Computed values

| crystal | symmetry | case | functional | remark | result |
|---|---|---|---|---|---|
| Ta6CN2 | P-3m1, #164 | - | r2SCAN | - | B0 283 GPa |
| lithium iron dioxide | Pnnm, #58 | - | r2SCAN | - | calculated minimum direct band gap 0.76 eV |
| Mn3Fe9B2P4 | P-62m, #189 | - | PBE | - | mass density 7.02 g/cm^3; E_hull (compound itself excluded from the hull) 32 meV atom⁻¹; cohesive energy per atom 5.01 eV/atom; DOS(EF) 0.49 per eV per atom |
| LaMo6Se8 | R-3, #148 | - | derived from a Pourbaix diagram (r2SCAN, with tabulated energies of ions and oxides) | - | largest thermodynamic driving force for aqueous decomposition at pH 0 over the −0.2 to 0.2 V potential window, normalized per Mo atom 1.15 eV |
| antifluorite sodium monosulfide | - | start: r²SCAN | GW (G₀W₀@r2SCAN) | - | calculated energy gap 4.73 eV |
| Sr3PtI4 | P6_3/m, #176 | - | r2SCAN+rVV10 | the crystal is unstable | reaction energy for release of solid iodine 2.12 eV per I atom |
| BiAl2SbO6 | R3 | - | r2SCAN+rVV10 | - | ΔHf -2.37 eV/atom |
| NaFeSe2 | I-42d, #122 | - | r2SCAN | - | highest magnetic moment on any atom 3.48 μB; saturation magnetisation μ_0M_s 0.00 T; E(lowest non-FM order) − E(FM) -451 meV per magnetic atom |